Calculated properties

SrRuO3 (space group I4/mcm) | r2SCAN meta-GGA | average volume per atom: 12.1 Å³/atom [experimental value: SrRuO3 (Pnma): volume = 12.08 Å³/atom (diffraction)]
ordered Zr0.5Ti0.5N (space group C2), -4.5% biaxial strain in the (010) plane | r2SCAN meta-GGA | average volume per atom: 10.2 Å³/atom
Hf3MoC4 (space group I4/mmm) | PET-OMAD-S (machine-learned potential) | average volume per atom: 11.6 Å³/atom
Ti2AuNiCu2In2 (space group P-4m2) | HSE12s+SOC | average volume per atom: 15.5 Å³/atom
SnCl2F (space group I4/mmm), at 4 GPa | DFT (PBEsol) | average volume per atom: 26.7 Å³/atom
Zr4Fe2Pt2SbAs3 (space group C2) | r2SCAN meta-GGA | average volume per atom: 18.6 Å³/atom
4H hexagonal Ag, +1% uniaxial strain along [11-20] | r2SCAN meta-GGA | average volume per atom: 17.3 Å³/atom [experimental value: unstrained Ag (P63/mmc): volume = 18.04 Å³/atom (diffraction)]
Mg3SnZn3O7 (space group R3m) | DFT (PBEsol) | average volume per atom: 12.6 Å³/atom